Q: What does DFT-r2SCAN give for AlGaNP (space group Cm, #8)?
A: The lattice constant a is 13.11 Å, the lattice constant b is 3.496 Å and the lattice constant c is 8.234 Å.

Q: What does DFT (LDA) give for aluminum-site vanadium in chalcopyrite silver thioaluminate (space group I4̄2d, #122) (1 out of 8) (remark: doubtful: it includes the strain energy of another functional's geometry)?
A: The substitution energy is 1.68 eV.

Q: What does DFT-r2SCAN give for neutral Ti_Zn in Zn₄NbTi (space group F4̄3m, #216) (supercell size: 24 atoms)?
A: The density of states within about 0.4 eV of the Fermi level is 0.905 states/eV per atom.

Task: estimate the DFT-r2SCAN result for neutral V_Si in Ir₂SrSi₂ (space group I4/mmm, #139) (supercell size: 45 atoms).
Answer: mean outward shift of the defect site's first shell of neighbours 0.058 Å and largest shift of a host atom 0.173 Å

Task: estimate the DFT-PBEsol result for neutral Ir_In (12-fold site) in In₄PtIrSc₂ (space group Amm2, #38) (24-atom host supercell, chemical potentials taken from the elemental phases).
Answer: formation energy 0.58 eV

Task: estimate the DFT-PBEsol result for the (100) AgAuLaGe₂ surface (space group I4̄m2, #119) (film 4.4 angstroms in thickness).
Answer: work function 4.05 eV

Q: What does r²SCAN+rVV10 give for Mn_Fe in Fe-langasite Fe₃Sr₃Si₂SbO₁₄ (1 out of 6) (remark: not the ground state)?
A: The calculated widest gap near the Fermi level is 0.993 eV and the calculated gap between filled and empty levels is 0.993 eV.

Task: estimate the DFT-PBEsol result for Na_Sr in RhRuSr₂O₆ (space group R3̄, #148) (1 out of 6).
Answer: substitution energy 3.44 eV

Q: What does DFT-HSE06 give for neutral Baᵢ in Sn₂TaBa₃O₉ (space group P4/mmm, #123) (30-atom host supercell, chemical potentials taken from the elemental phases) (remark: doubtful: it includes the strain energy of another functional's geometry)?
A: The formation energy is 10.83 eV.

Task: estimate the DFT (LDA) result for the (100) BiSrBaF₂ surface (space group I4mm, #107) (film 6.2 angstroms in thickness).
Answer: surface energy 0.80 J/m2

Task: estimate the r²SCAN+SOC result for Sr_U in ReUB₃ (space group P6₃/mmc, #194) (1 out of 6) (remark: doubtful: it includes the strain energy of another functional's geometry).
Answer: substitution energy 3.65 eV

Task: estimate the DFT-HSE06 result for the (110) surface of Sr2SnS3 (space group C2/c) (10.8 Å film).
Answer: electron affinity 1.67 eV

Experimentally, AlBaBO3F2 (P-62c) has an optical gap of 7.52 eV (UV absorption edge).
Q: What does DFT-HSE06 give for AlBaBO₃F₂ (space group P6₃/m, #176)?
A: The calculated widest gap near the Fermi level is 8.176 eV and the calculated gap between filled and empty levels is 8.176 eV.

In the lab, Ag0.5Ga0.5Ge0.5Se2 (alloy, I-42d) shows a band gap of 2.01 eV (UV-Vis diffuse reflectance).
Task: estimate the r²SCAN+D3(BJ) result for GaAgGeSe₄ (space group I4̄, #82).
Answer: calculated widest gap near the Fermi level 1.692 eV and calculated gap between filled and empty levels 1.692 eV

Task: estimate the DFT-r2SCAN result for the (100) surface of CdHg2S3 (space group Cmc21) (18.6 Å film).
Answer: surface energy 0.20 J/m2

Q: What does DFT-r2SCAN give for RhRb₃Cl₂F₄ (space group C2/m, #12) (remark: doubtful)?
A: The mean electron effective mass is 3.47 m_e.

Task: estimate the DFT-r2SCAN result for Cs_Ba (site 2 of 2) in TaCoBa₄O₈ (space group Cmmm, #65) (1 out of 12).
Answer: net spin moment of the cell 11 μB and largest spin moment on one atom 3.011 μB

Q: What does DFT-HSE06 give for Pd_Cu (site 1 of 2) in copper (space group C2/m, #12) (1 out of 27)?
A: The density of states within about 0.4 eV of the Fermi level is 0.202 states/eV per atom.

Task: estimate the DFT-PBEsol result for nickel diphosphide (space group Pnnm, #58).
Answer: density of states within about 0.4 eV of the Fermi level 0.252 states/eV per atom

Task: estimate the PBEsol+DMFT result for RuBaO₄ (space group I4₁/a, #88) (remark: not the ground state).
Answer: largest lasting moment of a d shell in the paramagnet 1.278 μB and largest instantaneous moment of a d shell 1.957 μB

Task: estimate the rev-vdW-DF2 result for the (010) Zn₅Pd₆Hf surface (space group Cmmm, #65) (film 18.1 angstroms in thickness).
Answer: density of states within about 0.2 eV of the Fermi level 0.464 states/eV per atom

Q: What does DFT-HSE06 give for In_Sn in Sn₂Zn₂PSb₃ (space group C2, #5) (1 out of 8)?
A: The calculated widest gap near the Fermi level is 0.508 eV and the calculated gap between filled and empty levels is 0.000 eV.

Task: estimate the DFT-r2SCAN result for the (110) Ni₄PtCo₄ surface (space group I4/mmm, #139) (film 10.6 angstroms in thickness) (remark: doubtful: the run may have ended in a false, metastable or unconverged electronic or spin state).
Answer: surface energy 2.72 J/m2

Q: What does DFT-HSE06 give for Nb2Mn3Ge (space group P63/mmc)?
A: The largest spin moment on one atom is 3.921 μB.